## cubic AuCa₂Sb (space group Fm3̄m), on the lattice of Sr2AuSb
r²SCAN results
calculated smallest direct gap: 0.487 eV

## rhombohedral CuLuO₂ (space group R3̄m), +2% biaxial strain in the (10-10) plane
B3PW91 results
calculated smallest direct gap: 4.546 eV

## monoclinic Al₃Ga₂InAs₄Sb₂ (space group Cm), +3% uniaxial strain along [100]
HSE06 results
calculated smallest direct gap: 0.710 eV

## brownmillerite Sr2In2O5 (space group Ima2), -0.8% uniaxial strain along [100]
HSE06 results
calculated smallest direct gap: 2.346 eV

## tetragonal HgLi₂I₄ (space group I4̄2m), at 0.5 GPa
PBEsol results
calculated smallest direct gap: 1.930 eV

## Al3GaP2As2 (space group Amm2), +0.8% uniaxial strain along [100]
HISS results
calculated smallest direct gap: 2.392 eV

## tetragonal GaMg₂AuO₄ (space group I4̄2m), on the lattice of AgMg2GaO4
HSE06 results
calculated smallest direct gap: 1.892 eV

## BaSr2Tl3S3Cl3 (space group Cm), +2% biaxial strain in the (001) plane, other dimensions held
HSE06 results
calculated smallest direct gap: 3.332 eV

## trigonal Al₂GaBP₄ (space group P3m1), +1.5% biaxial strain in the (0001) plane, other dimensions held
PBEsol results
calculated smallest direct gap: 0.659 eV

## orthorhombic Sn₂S₃Se (space group Ima2)
LDA results
calculated smallest direct gap: 0.605 eV

## hexagonal AlKPH (space group P6₃mc), on the lattice of RbAlPH
WC results
calculated smallest direct gap: 2.639 eV

## monoclinic ZnMg₂N₂ (space group C2/m)
r²SCANh results
calculated smallest direct gap: 1.707 eV

## rhombohedral TlBa₂IO₆ (space group R3̄)
PBEsol results
calculated smallest direct gap: 2.300 eV

## Li7TaO6 (space group R3), -1.2% biaxial strain in the (0001) plane
HSE06 results
calculated smallest direct gap: 5.991 eV

## rhombohedral InTl₂CsCl₆ (space group R3), on the lattice of CsK2InCl6
PBEsol results
calculated smallest direct gap: 3.247 eV

## tetragonal InAgCl₄ (space group I4̄), at 6 GPa
r²SCAN+D3(BJ) results
calculated smallest direct gap: 2.634 eV

## tetragonal Ga₃CuAs₂Te₂ (space group P4̄m2)
HSE06 results
calculated smallest direct gap: 0.953 eV

## CaTiTeO6 (space group P312)
DD-r²SCANH results
calculated smallest direct gap: 5.750 eV

## tetragonal Cu₂CaSiSe₄ (space group I4̄2m)
HSE06 results
calculated smallest direct gap: 2.455 eV

## orthorhombic BiSbS₃ (space group Pmn2₁), on the lattice of BiSbSe3
r²SCAN+D3(BJ) results
calculated smallest direct gap: 1.548 eV

## monoclinic Al₂GaInP₂Sb₂ (space group P2), -1.2% biaxial strain in the (001) plane
M06 results
calculated smallest direct gap: 1.467 eV

## rhombohedral HgHfSe₂ (space group R3̄m)
HSE06 results
calculated smallest direct gap: 1.023 eV

## orthorhombic P (phosphorus) (space group Amm2), -2% biaxial strain in the (001) plane
LDA results
calculated smallest direct gap: 0.807 eV
lab value: unstrained P (black phosphorus (orthorhombic layered), Cmce): band gap = 0.29 eV (2 K, photoluminescence)

## KGaSnS4 (space group I-4), -1.5% biaxial strain in the (001) plane
CAM-B3LYP results
calculated smallest direct gap: 6.322 eV
lab value: unstrained KGaSnS4 (cubic, Pa-3): band gap = 2.1 eV